DFT results

1. C12H24N2Te2 [P-1, triclinic]: PET-OMAD-S+D3(BJ) (machine-learned potential) formation energy -0.1 eV per atom
2. CuZrP2 [P4/nmm]: WC calculated electronic band gap 0.0 eV
3. V2Pb [I4/mmm, tetragonal], keeping the V2Sn lattice: WC electronic density of states near the Fermi level (within about 0.2 eV) 0.677 states/eV per atom, mean Fermi speed 2.929 10⁵ m/s
4. PdS2Br6 [P-1, triclinic], keeping the PdSe2Br6 lattice: DFT-LDA (remark: doubtful) hole effective mass (harmonic mean over directions) 1.592 m₀
5. TaAg5 [C2/m, monoclinic]: SOGGA calculated electronic band gap 0.0 eV
6. C7H11NO5 [P-1, triclinic], +2% [010] uniaxial strain, lateral dimensions fixed: r2SCAN meta-GGA (remark: doubtful) electron effective mass m* 6.68 m₀
7. Hf2ZrNi4P4 [I-42m, tetragonal]: DFT (PBEsol) (remark: without LO-TO splitting) maximum zone-center phonon frequency (no LO-TO splitting) 409 1/cm
8. Li2TlGaSe4 [Fmm2, orthorhombic]: DFT (PBEsol) crystallographic density Dx 5.089 g/cm³, mean distance to the closest neighbouring atom 2.469 Å
9. BaSrHg2P2 [P-3m1, trigonal]: MS-PBEl formation energy -0.6 eV per atom
10. Sr2ZrPt3Sb4 [P-4m2, tetragonal], +2.4% (001) biaxial strain: LDA+SOC (remark: doubtful) ΔE vs. the undeformed cell 7.711 meV per atom
11. LaY2RhPd2Al3 [Amm2, orthorhombic], uniaxial strain ε = -1.5% along [001]: WC calculated electronic band gap 0.0 eV
12. Fe3CoPt2 [C2/m]: r2SCAN meta-GGA incompressibility 200 GPa
13. VAu2 [P6/mmm]: OFR2 (remark: not the ground state; doubtful) mean atomic volume 16 Å^3/atom [expt.: VAu2 (Cmcm): volume 15.93 Å³/atom (diffraction)]
14. Na2PdO3 [C2/m]: CAM-B3LYP mean atomic volume 11 Å^3/atom
15. Ni2CoGaO6 [R3, rhombohedral], +3% (0001) biaxial strain: r2SCAN meta-GGA largest local magnetic moment (spin contribution) 1.461 μB, ΔE vs. the undeformed cell 20.44 meV per atom, mean biaxial stress (tension positive) 11.97 GPa
16. FeIr3 [Pm-3m, cubic]: HSE06 hybrid DFT (remark: not the ground state; doubtful) mean atomic volume 13 Å^3/atom
17. Fe3GaIn2 [P4/mmm]: r2SCAN meta-GGA (remark: doubtful: it relaxed to a cell whose proportions differ from the given one's by over 8%) formation energy 0.2 eV per atom
18. In3P2As [Immm]: SevenNet-l3i5 (machine-learned potential) formation energy 0.0 eV per atom
19. Bi2YS4I [C2/m, monoclinic]: DFT (PBEsol) avg. NN distance at the Y site (6 neighbors) 2.733 Å
20. TiMoCo6 [P-6m2, hexagonal], pressure: 4 GPa: AM05 electronic density of states near the Fermi level (within about 0.2 eV) 0.944 states/eV per atom
21. FeCoPtPd [Pmmm, orthorhombic]: DFT-LDA electronic density of states near the Fermi level (within about 0.2 eV) 0.801 states/eV per atom, mean Fermi speed 3.350 10⁵ m/s, spin polarization ratio near the Fermi energy -50.66 %, largest local magnetic moment (spin contribution) 2.865 μB
22. CaB2Se4 [Cccm], on the lattice of CaB2S4: DFT (PBEsol) Debye temperature derived from elastic moduli 376.6 K
23. CoInAlSe4 [I-4, tetragonal]: DFT (PBEsol) largest local magnetic moment (spin contribution) 2.065 μB, hole effective mass (harmonic mean over directions) 0.288 m₀
24. CrNiF6 [R-3, rhombohedral], -1% (0001) biaxial strain: r2SCAN0 calculated minimum vertical band gap 3.853 eV, largest local magnetic moment (spin contribution) 1.832 μB, ΔE vs. the undeformed cell 0.339 meV per atom, mean biaxial stress (tension positive) -0.481 GPa
25. S [P3221], +4.5% biaxial strain in the (11-20) plane: TASK hole effective mass (harmonic mean over directions) 1.453 m₀
26. Ti2Co2SiGe [Pm, monoclinic], 42% unlike-species pairs, Pm ordering: HSE06 hybrid DFT (remark: doubtful: it includes the strain energy of another functional's geometry) relative energy taking the Pmc21 atomic ordering with 25% unlike-species pairs as zero -0.249 meV per atom
27. Ga4S4TeSe [Cm, monoclinic]: HSE06+D3 first-shell ⟨d⟩ at the Ga site 2.382 Å
28. Nb3Co3Ge2Si [P-62m, hexagonal]: PET-OMat-S (machine-learned potential) minimum optical phonon frequency ω_min at the Γ point (imaginary modes negative) 66.66 1/cm
29. Co4N [Pm-3m], +1.5% biaxial strain in the (001) plane: DFT (PBEsol) crystallographic density Dx 8.135 g/cm³, mean distance to the closest neighbouring atom 2.000 Å, distance from cobalt to the closest atom in its first coordination shell 1.824 Å, distance from Co to its farthest first-shell neighbor 2.643 Å, (001) out-of-plane strain -0.914 %
30. CoCu [P-3m1, trigonal], pressure: 15 GPa: DFT (PBEsol) mean atomic volume 10 Å^3/atom
31. TlGeTe3 [P21/m, monoclinic]: DFT (PBEsol) mean atomic volume 29 Å^3/atom
32. IrPd2 [I4/mmm, tetragonal]: DFT-LDA electronic density of states near the Fermi level (within about 0.2 eV) 1.775 states/eV per atom, mean Fermi speed 3.181 10⁵ m/s